[GGA-PBEsol] chalcopyrite CuBS2, selenium incorporated on the boron sublattice, 1 of 10 replaced (remark: doubtful): calculated maximum gap around the Fermi energy = 0.606 eV [observed: undoped CuBS2 (I-42d): band gap 3.61 eV (powder, UV-Vis diffuse reflectance)]
[GGA-PBEsol] (010) Ag1 Au2 Cu1 Sn2 surface [Cmme, orthorhombic], 19.9 Å slab: workfunction = 4.60 eV
[mBEEF] O2 Si1 [R-3, rhombohedral], germanium incorporated on the silicon sublattice, 1 of 12 replaced: calculated maximum gap around the Fermi energy = 6.032 eV, calculated energy of the lowest unoccupied state relative to the highest occupied state = 6.032 eV [observed: undoped O2 Si1 (amorphous, fused silica): band gap 9.0 eV (298 K)]
[HSE] Mg1 S1 Se5 Zn5 [Pm, monoclinic]: atomic volume = 23.0 Å3/atom
[DFT-LDA] Ru2IrSi3 [P4/mmm], (110) surface, 10.4 Å film: average DOS within approximately ±0.2 eV of the Fermi level = 0.296 states/eV per atom
[HSE] (001) B1 Bi2 Sc4 surface [I4/mmm, tetragonal], 15.0 Å slab: calculated energy band gap = 0.00 eV
[GGA-PBEsol] (010) Hf5 Mg1 N6 surface [C2/m, monoclinic], 4.7 Å slab: average DOS within approximately ±0.2 eV of the Fermi level = 0.642 states/eV per atom
[r2SCAN+D3(BJ)] Sn3PtS8 [R-3m], sheet, 1 layer: E_f = -0.50 eV atom⁻¹
[HSE] Sc5GeS4, (110) film, about 12 Å thick ({210} on the underlying cubic axes), with Y for the outermost Sc: workfunction = 2.06 eV
[r²SCAN] CsAgPbF6 [P312]: calculated energy of the lowest unoccupied state relative to the highest occupied state = 1.658 eV
[r²SCAN] (11-20) As2 La2 Rh1 surface [P63/mmc, hexagonal], 6.4 Å slab: workfunction = 3.50 eV
[r²SCAN] Cr1 Rh2, slab cut parallel to the (001) plane, around 11 Å in thickness (remark: doubtful): workfunction = 4.75 eV
[GGA-PBEsol] (010) F1 Hf1 S2 Tl1 surface [P21/m, monoclinic], 12.7 Å slab: surface energy per unit area = 0.52 J m⁻²
[r²SCAN] Al1 Sn1 V6 [Pm-3, cubic], cadmium incorporated on the aluminum sublattice, 1 of 4 replaced: lattice parameter a = 4.881 Å, average bond length at the dopant site (12 nearest neighbors) = 2.822 Å, ΔV/V (per-atom volumes) = 1.265 %
[HSE03] Sr4Ag [I4/m], (001) surface, 4.0 Å film (remark: doubtful: it includes the strain energy of another functional's geometry): surface energy per unit area = 0.42 J m⁻²
[GGA-PBEsol] Ge2 Si1 [Pmm2, orthorhombic], neutral germanium vacancy (site 5 of 8), in the silicon-rich limit, using a cell of 48 atoms: E_form = 2.77 eV
[SevenNet-0 (machine-learned potential)] N1 Ta1 W1 [P4/nmm, tetragonal] (remark: without LO-TO splitting): highest phonon wavenumber at q = 0 (without LO–TO splitting) = 489 cm⁻¹
[r²SCAN] Cu2 Ge1 S2 Se2 Zn1 [Fmm2, orthorhombic], neutral sulfur vacancy, 32-atom supercell, referenced to the pure elements: E_form = 2.44 eV
[r²SCAN] (100) Ag2 Cu1 Sn1 surface [Pmmn, orthorhombic], 9.2 Å slab (remark: doubtful): average DOS within approximately ±0.2 eV of the Fermi level = 0.299 states/eV per atom
[TASK] (110) Nb1 Ru2 Zr1 surface [Fm-3m, cubic], 6.7 Å slab: workfunction = 4.02 eV
[MS-PBEl] Co1 Ga1 Ru1 Ta1 [F-43m, cubic], neutral antisite cobalt on the gallium sublattice, 32-atom simulation cell: average DOS within approximately ±0.4 eV of the Fermi level = 0.380 states/eV per atom, spin polarization near the Fermi level = 77.67 %, total magnetization of the cell = 10 μ_B, largest on-site spin moment = 2.067 μ_B
[PET-OMat-S (machine-learned potential)] Co4 Sn6 Y1 [I-42m, tetragonal]: bulk modulus B = 101 GPa
[r²SCAN] C2 Ge1 Si3 Sn2 [Pmm2, orthorhombic]: atomic volume = 18.1 Å3/atom
[GGA-PBEsol] Rb2LiVS4 [Fddd], (010) surface, 13.0 Å film: surface energy per unit area = 0.22 J m⁻²